- ordered W$_{0.5}$Mo$_{0.5}$SSe (space group #156), -1.5% biaxial strain in the (0001) plane: GFN1-xTB (tight binding) energy relative to the unstrained cell 5.026 meV/atom, mean in-plane stress, positive in tension -3.054 GPa
- CoNiSi$_2$ (cobalt nickel silicide) (space group #26), -2.4% biaxial strain in the (001) plane: DFT-PBEsol calculated band gap 0.0 eV
- ordered Hf$_{0.25}$Zr$_{0.5}$Ti$_{0.25}$N (space group #12), -1% uniaxial strain along [001]: vdW-DF-cx calculated band gap 0.0 eV
- cesium monoxide (space group #166), +3% uniaxial strain along [1-100], other dimensions held: HSE06@PBE calculated smallest direct gap 2.267 eV; vs experiment: unstrained Cs2O (R-3m): smallest direct gap 2.2 eV (powder, 4.2 K, optical absorption)
- ordered CdS$_{0.5}$Te$_{0.5}$ (space group #160), +1% uniaxial strain along [1-100]: DFT-PBEsol calculated band gap 0.0 eV
- delta-tungsten mononitride (space group #187): PW91 density of states within about 0.2 eV of the Fermi level 0.515 states/eV per atom, mean Fermi velocity 7.063 10⁵ m/s
- ordered CoSi$_{0.25}$Ge$_{0.75}$ (space group #146): DFT-PBEsol lowest optical phonon at the zone centre (negative if imaginary) 156.0 cm⁻¹
- Ba$_2$TiSnO$_6$ (barium titanium tin oxide) (space group #123): DFT-PBE shear modulus (Hill average) 95.77 GPa, Young's modulus (Hill average) 235.9 GPa, elastic constant C11 259.0 GPa, elastic constant C12 88.53 GPa, elastic constant C13 89.85 GPa
- zinc-blende indium(III) phosphide, +1.2% shear strain between [110] and [001]: DFT-PBEsol lowest optical phonon at the zone centre (negative if imaginary) 297.6 cm⁻¹
- wurtzite zinc(II) sulfide, -2.4% biaxial strain in the (0001) plane, other dimensions held: DFT-PBEsol energy relative to the unstrained cell 14.30 meV/atom, mean in-plane stress, positive in tension -4.951 GPa
- K2AgI3 (space group P-3m1): MACE-MPA-0 (machine-learned potential) volume 39 Å³/atom; vs experiment: K2AgI3 (Pnma): volume 38.52 Å³/atom (diffraction)
- Zr$_2$PtAg intermetallic (space group #123): PET-OMat-S (machine-learned potential) (remark: without LO-TO splitting) top optical phonon 184 cm-1
- Cs$_2$PbGeI$_6$ (space group #123): DFT-PBE mean electron mass 0.18 m_e
- CaCdHg$_6$S$_8$ (calcium cadmium mercury sulfide) (space group #111), at 2 GPa: DFT-PBE calculated band gap 0.3 eV
- GeSi5 (space group Imm2): GFN1-xTB (tight binding) (remark: doubtful) mean electron mass 0.35 m_e
- ordered SnGe$_{0.5}$Si$_{1.5}$N$_4$ (space group #6): DFT (LDA) mean electron mass 0.34 m_e